Calculated properties

gallium selenide in P-6m2 by HSE06@PBE → computed E_g 1.50 eV; vs experiment: band gap 2.03 eV (300 K, quoted from Bube 1960)
AuTlMn3O8 in Cm by GGA-PBEsol → ρ 7.772 g cm⁻³, average nearest-neighbor distance 1.921 Å, unit-cell parameter a 11.05 Å, unit-cell edge length b 5.774 Å, lattice constant c 4.930 Å, conventional unit cell angle β 109.4 deg
NiNbO4 in P2/c by r²SCAN → Ni-site bond length averaged over the 6 nearest neighbours 1.948 Å
L10 NiCu by r²SCAN (remark: doubtful: it includes the strain energy of another functional's geometry) → E_f 0.09 eV/atom